Mg3AgAu12 (P4/mmm) was studied in DFT (r2SCAN) (remark: metallic, and in good metals electrons carry most of the heat), where its bulk over shear modulus equals 5.13, its longitudinal sound speed equals 3.28 km/s, its transverse sound speed equals 1.29 km/s, its mean sound speed equals 1.46 km/s, its Debye temperature equals 168 K and its minimum lattice thermal conductivity equals 0.49 W/(m K).

Pd2InSb (P-6m2) was studied in DFT (r2SCAN) (remark: metallic, and in good metals electrons carry most of the heat), where its bulk over shear modulus equals 3.78, its longitudinal sound speed equals 4.10 km/s, its transverse sound speed equals 1.81 km/s, its mean sound speed equals 2.05 km/s, its Debye temperature equals 224 K and its minimum lattice thermal conductivity equals 0.58 W/(m K).

Within DFT (r2SCAN), Sr2Pt4GaSi3 (P-4m2) (remark: metallic, and in good metals electrons carry most of the heat) is found to have a bulk over shear modulus of 3.43, a longitudinal sound speed of 4.19 km/s, a transverse sound speed of 1.92 km/s, a mean sound speed of 2.16 km/s, a Debye temperature of 243 K and a minimum lattice thermal conductivity of 0.64 W/(m K).

Within DFT (r2SCAN), BaPdPtAs2 (I4/mmm) (remark: metallic, and in good metals electrons carry most of the heat) is found to have a bulk over shear modulus of 2.30, a longitudinal sound speed of 4.01 km/s, a transverse sound speed of 2.10 km/s, a mean sound speed of 2.35 km/s, a Debye temperature of 253 K and a minimum lattice thermal conductivity of 0.60 W/(m K).

CaLaMnMoO6 (Pc) was studied in r2SCAN+U, where its bulk over shear modulus equals 2.36, its longitudinal sound speed equals 6.40 km/s, its transverse sound speed equals 3.33 km/s, its mean sound speed equals 3.73 km/s, its Debye temperature equals 477 K and its minimum lattice thermal conductivity equals 1.3 W/(m K).

Within DFT (r2SCAN), PuAl4 (Imma) (remark: metallic, and in good metals electrons carry most of the heat) is found to have a bulk over shear modulus of 1.32, a longitudinal sound speed of 5.03 km/s, a transverse sound speed of 3.09 km/s, a mean sound speed of 3.41 km/s, a Debye temperature of 382 K and a minimum lattice thermal conductivity of 0.88 W/(m K).

Within DFT (r2SCAN), Mg2PdAu4 (I4/mmm) (remark: metallic, and in good metals electrons carry most of the heat) is found to have a bulk over shear modulus of 2.81, a longitudinal sound speed of 3.69 km/s, a transverse sound speed of 1.81 km/s, a mean sound speed of 2.03 km/s, a Debye temperature of 230 K and a minimum lattice thermal conductivity of 0.59 W/(m K).

Mn3Zn5 (Cmmm) was studied in DFT (r2SCAN) (remark: metallic, and in good metals electrons carry most of the heat), where its bulk over shear modulus equals 2.14, its longitudinal sound speed equals 4.52 km/s, its transverse sound speed equals 2.43 km/s, its mean sound speed equals 2.71 km/s, its Debye temperature equals 334 K and its minimum lattice thermal conductivity equals 0.89 W/(m K).

Within DFT (r2SCAN), Mg5Pd4Ga (P4/mmm) (remark: metallic, and in good metals electrons carry most of the heat) is found to have a bulk over shear modulus of 3.20, a longitudinal sound speed of 4.49 km/s, a transverse sound speed of 2.11 km/s, a mean sound speed of 2.37 km/s, a Debye temperature of 279 K and a minimum lattice thermal conductivity of 0.76 W/(m K).

Within r2SCAN+rVV10, C10H24AlN3 (P-1) is found to have a bulk over shear modulus of 2.13, a longitudinal sound speed of 4.01 km/s, a transverse sound speed of 2.15 km/s, a mean sound speed of 2.40 km/s, a Debye temperature of 361 K and a minimum lattice thermal conductivity of 1.2 W/(m K).

ThCo2Si2 (I4/mmm) was studied in DFT (r2SCAN) (remark: metallic, and in good metals electrons carry most of the heat), where its bulk over shear modulus equals 1.70, its longitudinal sound speed equals 5.70 km/s, its transverse sound speed equals 3.27 km/s, its mean sound speed equals 3.63 km/s, its Debye temperature equals 432 K and its minimum lattice thermal conductivity equals 1.1 W/(m K).

Zr2MoAl3 (R-3m) was studied in DFT (r2SCAN) (remark: metallic, and in good metals electrons carry most of the heat), where its bulk over shear modulus equals 1.61, its longitudinal sound speed equals 6.74 km/s, its transverse sound speed equals 3.92 km/s, its mean sound speed equals 4.35 km/s, its Debye temperature equals 496 K and its minimum lattice thermal conductivity equals 1.2 W/(m K).

Within DFT (r2SCAN), MnPd6Te (P4/mmm) (remark: metallic, and in good metals electrons carry most of the heat) is found to have a bulk over shear modulus of 3.62, a longitudinal sound speed of 4.41 km/s, a transverse sound speed of 1.98 km/s, a mean sound speed of 2.24 km/s, a Debye temperature of 266 K and a minimum lattice thermal conductivity of 0.74 W/(m K).

Within r2SCAN+rVV10, orthorhombic TlI is found to have a bulk over shear modulus of 2.23, a longitudinal sound speed of 2.05 km/s, a transverse sound speed of 1.08 km/s, a mean sound speed of 1.21 km/s, a Debye temperature of 107 K and a minimum lattice thermal conductivity of 0.21 W/(m K). When it is measured, the Debye temperature is 103 K (polycrystal, calorimetric, specific heat at 1.7-20 K).

CrMnCoSi (F-43m) was studied in DFT (r2SCAN) (remark: metallic, and in good metals electrons carry most of the heat), where its bulk over shear modulus equals 1.55, its longitudinal sound speed equals 6.27 km/s, its transverse sound speed equals 3.69 km/s, its mean sound speed equals 4.09 km/s, its Debye temperature equals 537 K and its minimum lattice thermal conductivity equals 1.5 W/(m K).

Within DFT (r2SCAN), Nb4Zn5 (I4/mmm) (remark: metallic, and in good metals electrons carry most of the heat) is found to have a bulk over shear modulus of 4.93, a longitudinal sound speed of 4.61 km/s, a transverse sound speed of 1.84 km/s, a mean sound speed of 2.09 km/s, a Debye temperature of 246 K and a minimum lattice thermal conductivity of 0.73 W/(m K).

CuInBi (F-43m) was studied in DFT (r2SCAN) (remark: metallic, and in good metals electrons carry most of the heat), where its bulk over shear modulus equals 9.19, its longitudinal sound speed equals 2.87 km/s, its transverse sound speed equals 0.89 km/s, its mean sound speed equals 1.01 km/s, its Debye temperature equals 105 K and its minimum lattice thermal conductivity equals 0.31 W/(m K).

AgMg3(CO3)4 (C2) was studied in DFT (r2SCAN), where its bulk over shear modulus equals 1.96, its longitudinal sound speed equals 7.11 km/s, its transverse sound speed equals 3.92 km/s, its mean sound speed equals 4.37 km/s, its Debye temperature equals 601 K and its minimum lattice thermal conductivity equals 1.8 W/(m K).

Hf5Ru4Zn (P4/mmm) was studied in DFT (r2SCAN) (remark: metallic, and in good metals electrons carry most of the heat), where its bulk over shear modulus equals 1.89, its longitudinal sound speed equals 4.89 km/s, its transverse sound speed equals 2.73 km/s, its mean sound speed equals 3.04 km/s, its Debye temperature equals 351 K and its minimum lattice thermal conductivity equals 0.87 W/(m K).

CoPTe (Pca21) was studied in DFT (r2SCAN), where its bulk over shear modulus equals 1.21, its longitudinal sound speed equals 5.99 km/s, its transverse sound speed equals 3.75 km/s, its mean sound speed equals 4.13 km/s, its Debye temperature equals 481 K and its minimum lattice thermal conductivity equals 1.1 W/(m K).

Sr3ScIn4 (P4/mmm) was studied in DFT (r2SCAN) (remark: metallic, and in good metals electrons carry most of the heat), where its bulk over shear modulus equals 1.75, its longitudinal sound speed equals 3.55 km/s, its transverse sound speed equals 2.02 km/s, its mean sound speed equals 2.25 km/s, its Debye temperature equals 215 K and its minimum lattice thermal conductivity equals 0.44 W/(m K).

Ca2Ir3AlSi4 (P-4m2) was studied in DFT (r2SCAN) (remark: metallic, and in good metals electrons carry most of the heat), where its bulk over shear modulus equals 3.28, its longitudinal sound speed equals 5.05 km/s, its transverse sound speed equals 2.35 km/s, its mean sound speed equals 2.65 km/s, its Debye temperature equals 307 K and its minimum lattice thermal conductivity equals 0.82 W/(m K).

Within DFT (r2SCAN), La3Ti2O4N3 (I-4m2) is found to have a bulk over shear modulus of 1.92, a longitudinal sound speed of 6.98 km/s, a transverse sound speed of 3.87 km/s, a mean sound speed of 4.31 km/s, a Debye temperature of 542 K and a minimum lattice thermal conductivity of 1.5 W/(m K).

Y6Sn2SbTe3 (C2/m) was studied in r2SCAN+rVV10 (remark: metallic, and in good metals electrons carry most of the heat), where its bulk over shear modulus equals 1.61, its longitudinal sound speed equals 4.34 km/s, its transverse sound speed equals 2.53 km/s, its mean sound speed equals 2.81 km/s, its Debye temperature equals 270 K and its minimum lattice thermal conductivity equals 0.55 W/(m K).

Within DFT (r2SCAN), AgScSeS (R3m) is found to have a bulk over shear modulus of 3.38, a longitudinal sound speed of 4.43 km/s, a transverse sound speed of 2.04 km/s, a mean sound speed of 2.30 km/s, a Debye temperature of 243 K and a minimum lattice thermal conductivity of 0.60 W/(m K).

Within DFT (r2SCAN), KV5S8 (Cm) is found to have a bulk over shear modulus of 1.56, a longitudinal sound speed of 5.79 km/s, a transverse sound speed of 3.41 km/s, a mean sound speed of 3.77 km/s, a Debye temperature of 426 K and a minimum lattice thermal conductivity of 1.0 W/(m K).

Ba5Al5Ge (P-6m2) was studied in DFT (r2SCAN) (remark: metallic, and in good metals electrons carry most of the heat), where its bulk over shear modulus equals 1.72, its longitudinal sound speed equals 3.66 km/s, its transverse sound speed equals 2.10 km/s, its mean sound speed equals 2.33 km/s, its Debye temperature equals 220 K and its minimum lattice thermal conductivity equals 0.44 W/(m K).

Within r2SCAN+rVV10, BiIn2Se4 (P4/nnc) is found to have a bulk over shear modulus of 1.43, a longitudinal sound speed of 2.66 km/s, a transverse sound speed of 1.60 km/s, a mean sound speed of 1.77 km/s, a Debye temperature of 170 K and a minimum lattice thermal conductivity of 0.34 W/(m K).

Within r2SCAN+rVV10, Ba3ScP3 (Pnma) is found to have a bulk over shear modulus of 1.93, a longitudinal sound speed of 3.93 km/s, a transverse sound speed of 2.18 km/s, a mean sound speed of 2.43 km/s, a Debye temperature of 229 K and a minimum lattice thermal conductivity of 0.46 W/(m K).

Within r2SCAN+rVV10, NaCl-type LuBi (remark: metallic, and in good metals electrons carry most of the heat) is found to have a bulk over shear modulus of 1.54, a longitudinal sound speed of 3.30 km/s, a transverse sound speed of 1.95 km/s, a mean sound speed of 2.16 km/s, a Debye temperature of 209 K and a minimum lattice thermal conductivity of 0.42 W/(m K).

Within DFT (r2SCAN), MoNi4Pt4 (I4/mmm) (remark: metallic, and in good metals electrons carry most of the heat) is found to have a bulk over shear modulus of 2.56, a longitudinal sound speed of 4.83 km/s, a transverse sound speed of 2.45 km/s, a mean sound speed of 2.75 km/s, a Debye temperature of 344 K and a minimum lattice thermal conductivity of 0.96 W/(m K).

Ba3Zn2Al4 (C2/m) was studied in DFT (r2SCAN) (remark: metallic, and in good metals electrons carry most of the heat), where its bulk over shear modulus equals 1.68, its longitudinal sound speed equals 3.95 km/s, its transverse sound speed equals 2.27 km/s, its mean sound speed equals 2.53 km/s, its Debye temperature equals 244 K and its minimum lattice thermal conductivity equals 0.50 W/(m K).